When Cu3In2GaO6 (space group C2/m, #12) is calculated with PBEsol, the compression modulus is 144 GPa. When Zn4TeO3 (space group P-43m, #215) is calculated with PET-OMAD-S (machine-learned potential), the compression modulus is 103 GPa. We ran r2SCAN on NiRhAl2 (space group P4/mmm, #123) and found that its compression modulus is 193 GPa. We ran PBEsol on lithium hexafluoroarsenate (space group R-3, #148) and found that its compression modulus is 18 GPa. When ordered AlAs0.25P0.75 (space group P-43m, #215) is calculated with PBEsol, the compression modulus is 83 GPa. When chalcopyrite copper aluminum disulfide (space group I-42d, #122) is calculated with PBEsol, the compression modulus is 91 GPa. Experiment gives it a bulk modulus of 94 GPa (chalcopyrite). We ran PET-OMAD-S (machine-learned potential) on AuCu2In (space group P-3m1) and found that its compression modulus is 113 GPa. We ran PBEsol on silver (space group Fm-3m, #225) and found that its compression modulus is 120 GPa. When it is measured, the bulk modulus is 100.7 GPa (298 K, isothermal). When LiI (space group Fm-3m) is calculated with PBEsol, the compression modulus is 23 GPa. Experimentally, LiI (Fm-3m) has a bulk modulus of 19.2 GPa (rocksalt, 298 K, room-temperature data). When B2NAs (space group P-4m2, #115) is calculated with PBEsol, the compression modulus is 206 GPa. When sphalerite-type cadmium telluride (+2.4% uniaxial strain along [110]) is calculated with PBEsol, the compression modulus is 40 GPa. In experiments on unstrained CdTe (zincblende, F-43m), the bulk modulus is 42.4 GPa. When NaZn3 (space group Pm-3m, #221) is calculated with PET-OMAD-S (machine-learned potential), the compression modulus is 33 GPa. We ran PET-OMAD-S (machine-learned potential) on defect chalcopyrite cadmium gallium selenide (space group I-4, #82) and found that its compression modulus is 36 GPa. In experiments on it, the bulk modulus is 41.5 GPa (experimental value quoted from Grzechnik et al.). We ran PBEsol on Ni3OsAl4 (space group Im-3m) and found that its compression modulus is 193 GPa. We ran r2SCAN on ordered Ta0.25Nb0.75 (space group P4/mmm, #123) and found that its compression modulus is 183 GPa. We ran PBE on cubic lanthanum dihydride and found that its compression modulus is 68 GPa. Measurements on LaH2 (Fm-3m) find a bulk modulus of 66.7 GPa (at room temperature, by high-pressure x-ray diffraction). When tetragonal germanium dioxide (at 8 GPa) is calculated with PBEsol, the compression modulus is 273 GPa. Experimentally, GeO2 (rutile type, P42/mnm) has a bulk modulus of 265 GPa (K' fixed at 4, high-pressure X-ray diffraction). When NaCl-type rubidium iodide is calculated with LDA, the compression modulus is 14 GPa. As measured, it has a bulk modulus of 10.48 GPa (rocksalt, 298 K, isothermal, from compiled elastic constants). When wurtzite zinc sulfide (at 4 GPa) is calculated with PBEsol, the compression modulus is 97 GPa. As measured, ZnS (P63mc) at ambient pressure has a bulk modulus of 76 GPa (single crystal). We ran PET-OMAD-S (machine-learned potential) on ordered AlSb0.5P0.5 (space group P-4m2, #115) and found that its compression modulus is 65 GPa. We ran PBEsol on ordered Mg0.75Zn0.25O (space group P4/mmm, #123) (-2.4% biaxial strain in the (001) plane) and found that its compression modulus is 185 GPa. When zinc-blende ZnO (at 6 GPa) is calculated with PBEsol, the compression modulus is 173 GPa. Experimentally, ZnO (hexagonal, P63mc) at ambient pressure has a bulk modulus of 143 GPa (293 K, polycrystal average from single-crystal data). When L12 LuAl3 (space group Pm-3m) is calculated with PET-OMAD-S (machine-learned potential), the compression modulus is 65 GPa. We ran PBEsol on PtAl5 (space group P4/mmm, #123) and found that its compression modulus is 106 GPa.